DFT results

Ag3SI (space group R3) by GGA-PBE -> average volume per atom 24.1 Å^3/atom; vs experimental value: volume 23.27 Å³/atom (diffraction)
B33 CuZr, +3% (100) biaxial strain by rev-vdW-DF2 -> average volume per atom 17.9 Å^3/atom
GaSb (space group R-3m) by GGA-PBEsol -> average volume per atom 22.9 Å^3/atom
HfSn2S3Se3 (space group P3m1) by rev-vdW-DF2 -> average volume per atom 24.1 Å^3/atom
InGaTe2 (space group R-3m) by SCAN -> average volume per atom 27.1 Å^3/atom
Cd2SeTe (space group R3m) by DFT-LDA -> average volume per atom 29.7 Å^3/atom
ZnCdCuO3 (space group P4mm) by rev-vdW-DF2 -> average volume per atom 13.1 Å^3/atom
CuGeO2 (space group P4/nmm), at 2.5 GPa by r²SCAN -> average volume per atom 13.6 Å^3/atom
MgZnO2 (space group P3m1), +3% (0001) biaxial strain by PET-MAD-S 1.6 (machine-learned potential) -> average volume per atom 12.3 Å^3/atom
Eu3Ni2Si (space group Fd-3m) by PBE+U -> average volume per atom 22.4 Å^3/atom
ZnCd2S2Se (space group P3m1) by GGA-PBE -> average volume per atom 25.3 Å^3/atom
Pd4Se (space group P-421c), uniaxially strained by +0.5% along [001] by r²SCAN -> average volume per atom 15.9 Å^3/atom